* Ti2AlC MAX phase: revPBE+D3 sound velocity, longitudinal 8.80 km/s, shear-wave speed 5.54 km/s, θ_D 768 K [expt.: longitudinal speed of sound 8.53 km/s (by ultrasonic pulse echo, on a polycrystal), transverse speed of sound 5.3 km/s (by ultrasonic pulse echo, on a polycrystal), Debye temperature 741 K (polycrystal, from elastic constants, resonant ultrasound spectroscopy)]
* BaMn2Sb2 (I4/mmm, #139): DFT-r2SCAN sound velocity, longitudinal 3.43 km/s, shear-wave speed 1.90 km/s, θ_D 205 K [expt.: Debye temperature 207 K (tetragonal ThCr2Si2-type, calorimetric, PPMS calorimetry)]
* α-Bi2O3 (P21/c): revPBE sound velocity, longitudinal 2.57 km/s, shear-wave speed 1.60 km/s, θ_D 193 K [expt.: Debye temperature 316 K (α)]
* H-phase Ti2CS: RPBE sound velocity, longitudinal 8.61 km/s, shear-wave speed 5.27 km/s, θ_D 740 K [expt.: longitudinal speed of sound 8180 m/s (polycrystal), transverse speed of sound 5248 m/s (polycrystal), Debye temperature 765 K (hexagonal 211 MAX phase, ceramic, calorimetric, specific heat)]